[HSE06+D3] C18H16N2O4 in P-1: theoretical minimum direct band gap = 3.653 eV, harmonic average of the effective mass of holes over crystal directions = 3.663 mₑ
[r2SCAN] YPO4 in P6_222: theoretical minimum direct band gap = 5.202 eV; vs experiment: YPO4 (I41/amd): optical gap 8.55 eV (powder, 7 K, exciton peak in VUV luminescence excitation spectrum)